{"compound": "(110)-oriented Ag3SbS4 surface", "space_group": "I-42m", "method": "DFT-r2SCAN", "surface formation energy [J m-2]": 0.32}
{"compound": "(20-21)-oriented Ti2GeC MAX phase surface", "method": "DFT-r2SCAN", "surface formation energy [J m-2]": 1.99}
{"compound": "Hg2ZnS3", "space_group": "Cmc21", "system": "(010) surface", "method": "DFT-r2SCAN", "surface formation energy [J m-2]": 0.29}
{"compound": "Sr8Y4CuW3O24", "space_group": "P-1", "method": "DFT-HSE06", "theoretical Eg^dir [eV]": 2.79, "theoretical density [g/cm³]": 6.16, "energy relative to the most stable decomposition products [meV per atom]": 43}
{"compound": "ZrTi3As2", "space_group": "I4mm", "method": "DFT-r2SCAN", "ΔEf [eV atom⁻¹]": -1.00}
{"compound": "(010)-oriented FeSb2 surface", "space_group": "Pnnm", "method": "DFT-r2SCAN", "electron work function [eV]": 4.81}
{"compound": "(010)-oriented α-MnMoO4 surface", "space_group": "C2/m", "method": "r²SCAN+U", "surface formation energy [J m-2]": 0.36}
{"compound": "(11-20)-oriented LiPbCl3 surface", "space_group": "R3c", "method": "r²SCAN+rVV10", "remark": "perhaps lowered by a distortion", "surface formation energy [J m-2]": 0.32}
{"compound": "Hg2P2O7·2H2O", "space_group": "P-1", "method": "the RPA on the volume (on r²SCAN's orbitals)", "V0 (RPA) [Å³/atom]": 11.11, "experimental value": "volume = 11.19 Å³/atom (diffraction)"}
{"compound": "Li2MgSnSe4", "space_group": "I-4", "method": "TASK", "theoretical Eg [eV]": 2.96, "experimental value": "Li2MgSnSe4 (orthorhombic): band gap = 2.62 eV"}
{"compound": "ZrGe3", "space_group": "Cmcm", "method": "DFT-r2SCAN", "theoretical density [g/cm³]": 6.99, "energy relative to the most stable decomposition products [meV per atom]": 99, "crystal binding energy relative to isolated atoms [eV atom⁻¹]": 4.70, "DOS at the Fermi level [per eV per atom]": 0.24}
{"compound": "Bi3ScO6", "space_group": "Ia-3", "method": "DFT-r2SCAN", "theoretical density [g/cm³]": 8.10, "energy relative to the most stable decomposition products [meV per atom]": 123, "crystal binding energy relative to isolated atoms [eV atom⁻¹]": 4.60}
{"compound": "(301)-oriented V4Zn5 surface", "space_group": "I4/mmm", "method": "DFT-r2SCAN", "surface formation energy [J m-2]": 1.82}
{"compound": "(010)-oriented ScAlTe3 surface", "space_group": "Ama2", "method": "r²SCAN+rVV10", "surface formation energy [J m-2]": 0.08}
{"compound": "(0001)-oriented Ba2NiZn surface", "space_group": "R3m", "system": "spin-paired calculation", "method": "DFT-r2SCAN", "surface formation energy [J m-2]": 0.23}
{"compound": "Mn3FeGe2", "space_group": "Ibam", "method": "r²SCAN+DMFT at 600 K with a fixed double counting", "spectral weight on magnetic ions normalised to the total at the poorer edge of the DMFT energy gap, assigned 0 if there is no gap or a broad band sets it [%]": 0.00}
{"compound": "Ca3Ga5", "space_group": "Cmcm", "method": "DFT-r2SCAN", "bulk modulus B [GPa]": 53}
{"compound": "BiTiRuO6", "space_group": "P312", "method": "DFT-r2SCAN", "magnetic moment [μ_B/atom]": 0.00}
{"compound": "SrAg2MnV2O8", "space_group": "C2/c", "system": "transition: Curie", "method": "HSE06 fit to orders", "MFA Curie temperature from a fit to magnetic orderings calculated with HSE06 [K]": 2, "Weiss temperature θ from exchange constants fitted to HSE06 spin-configuration energies [K]": 2, "width of the magnon spectrum from mapping HSE06 energies of magnetic orders onto a spin model [meV]": 0.000}
{"compound": "YAl3N4", "space_group": "P-43m", "method": "DFT-r2SCAN", "magnetic moment [μ_B/atom]": 0.00}
{"compound": "KNaTe", "space_group": "Pnma", "method": "r²SCAN+rVV10", "ΔEf [eV atom⁻¹]": -1.21}
{"compound": "Sr2CdAs2", "space_group": "Cmc21", "method": "HSE06, with r²SCAN's spin-orbit correction", "theoretical band-gap energy (Eg) in the PV cell [eV]": 1.35}
{"compound": "CsTb2Ag3Se5", "space_group": "Cmcm", "method": "r²SCAN+rVV10", "remark": "4f levels left out", "theoretical Eg [eV]": 1.56}
{"compound": "(21-30)-oriented hexagonal K3Sb surface", "method": "DFT-r2SCAN", "surface formation energy [J m-2]": 0.28}
{"compound": "MnFe2B4", "space_group": "Immm", "method": "DFT-r2SCAN", "maximum local magnetic moment [Bohr magnetons]": 2.41, "magnetization [T]": 0.00, "magnitude of the spin polarization at the Fermi level [%]": 0.00, "E(lowest non-FM order) − E(FM) [meV per magnetic atom]": -34}
{"compound": "(201)-oriented CaCd3O4 surface", "space_group": "Cmmm", "method": "DFT-r2SCAN", "ionization potential (IP) [eV]": 4.61}
{"compound": "(010)-oriented As2TeSe2 surface", "space_group": "P21/c", "method": "DFT-r2SCAN", "ionization potential (IP) [eV]": 5.43}
{"compound": "BaI2", "space_group": "Fm-3m", "method": "DFT-r2SCAN", "theoretical Eg^dir [eV]": 4.01}
{"compound": "Na2PdP2O7", "space_group": "C2/c", "method": "r²SCAN+rVV10", "magnetic moment [μ_B/atom]": 0.00}
{"compound": "Fe15O16", "space_group": "P-1", "method": "r²SCAN+U", "remark": "the magnetic order is undecided", "maximum local magnetic moment [Bohr magnetons]": 3.97, "magnetization [T]": 0.22, "E(lowest non-FM order) − E(FM) [meV per magnetic atom]": -50}
{"compound": "zinc blende HgSe", "space_group": "F-43m", "method": "DFT-r2SCAN", "magnetic moment [μ_B/atom]": 0.00}
{"compound": "Cs3BAs2", "space_group": "C2/c", "method": "r²SCAN+rVV10", "theoretical Eg [eV]": 1.93, "experimental value": "Cs3BAs2 (monoclinic): band gap = 1.8 eV (single crystal)"}